r²SCAN run on Ag18RhN6Se5O18 (P1) finished: formation energy per atom = -0.06 eV atom⁻¹
RPBE run on Sr2Pt5Cu5 (Cmmm), slab: large (remark: −1.23 eV on another face) finished: DFT-RPBE CO adsorption energy = -1.97 eV
r²SCAN run on NbSn2 (10-11) (P6222) finished: WF = 4.37 eV
GGA-PBEsol run on A15 Nb3Pt (Pm-3n) finished: formation energy per atom = -0.42 eV atom⁻¹
B3LYP run on La16Bi15ScO48 (R3) finished: total magnetic moment per atom = 0.00 μB per atom
r²SCAN run on Mn6FeSnN2 (100) (P4/mmm) (remark: on the Mn2FeSn side of (100), next to Fe and Mn) finished: r2SCAN energy of H2 fragments coadsorbed on neighboring sites = -0.86 eV
r2SCAN+rVV10 run on ZnSn(BO3)2 (R-3) finished: bulk elastic modulus = 176 GPa
r²SCAN run on Pt2Ge5 (C2/c) finished: elastic shear modulus = 55 GPa, modulus of elasticity in tension = 143 GPa
r²SCAN run on TaPd12In3 (P4/mmm) finished: mass density = 11.85 g/cm^3, E_hull (compound itself excluded from the hull) = 7 meV per atom, crystal binding energy relative to isolated atoms = 4.54 eV atom⁻¹, DOS at the Fermi level = 0.34 per eV per atom
DD-r2SCANH with spin-orbit coupling run on BaSn3O4 (P-62c) finished: DD-r²SCANH direct–fundamental gap difference Eg,dir − Eg = 0.00 eV
the study of adsorption in HSE06+D4 (starting from r2SCAN's structures) run on LaCuOTe (102) (P4/nmm) (remark: at this coverage) finished: adsorption energy ΔE_H calculated with HSE06+D4 = 0.81 eV
r2SCAN+rVV10 run on ordered Mg0.4Cd0.2Zn0.4Se (I-4m2) finished: formation energy per atom = -1.04 eV atom⁻¹
r²SCAN run on Hg6Si2O7 (C2/m) finished: average volume per atom = 17.1 Å³/atom [experiment: volume = 16.74 Å³/atom (diffraction)]
r2SCAN+rVV10 run on Fe3Al2Si3 (P-1) finished: formation energy per atom = -0.31 eV atom⁻¹
r²SCAN run on Pb4Bi (R-3m) finished: total magnetic moment per atom = 0.00 μB per atom
r²SCAN run on TiTa2Nb2 (I4/mmm) finished: total magnetic moment per atom = 0.00 μB per atom